Computed values

compound & space group & system & experiment & theory & V/N [Å^3/atom] \\
\hline
VSb2 & I4/mcm & -3% biaxial strain in the (110) plane & unstrained VSb2 (I4/mcm): volume 20.18 Å³/atom (293 K, diffraction) & PBEsol & 18.7 \\
Fe2Al & I4/mcm & - & - & HISS & 14.1 \\